1. RbMnSn2Br8 [No. 2]: r2SCAN+U+rVV10 mean atomic volume 32.6 Å^3/atom
2. NiP4O11 [No. 14]: r2SCAN+U mean atomic volume 12.8 Å^3/atom [expt.: volume = 12.85 Å³/atom (299 K, diffraction)]
3. C12H12DyNaO12 [No. 20]: r2SCAN+rVV10 mean atomic volume 10.0 Å^3/atom
4. BaMn2V2O8 [R-3]: r2SCAN+U mean atomic volume 13.3 Å^3/atom [expt.: BaMn2V2O8 (I41/acd): volume = 13.03 Å³/atom (diffraction)]
5. Co2NiPt8 [C2/m]: r²SCAN mean atomic volume 14.3 Å^3/atom
6. MgZr2Au2 [No. 127]: r²SCAN mean atomic volume 20.5 Å^3/atom
7. FeGa2Se3S [No. 1]: r²SCAN mean atomic volume 23.6 Å^3/atom
8. YbCdPb [P-62m]: r²SCAN mean atomic volume 27.1 Å^3/atom
9. Cs3LiCo2Br8 [No. 164]: r2SCAN+U+rVV10 mean atomic volume 34.2 Å^3/atom
10. Cr3Pd12Ag [P4/mmm]: r²SCAN mean atomic volume 14.9 Å^3/atom
11. Sr8Pd2P [No. 12]: r2SCAN+rVV10 mean atomic volume 41.4 Å^3/atom
12. Ni2GaGeO6 [No. 146]: r2SCAN+U mean atomic volume 9.5 Å^3/atom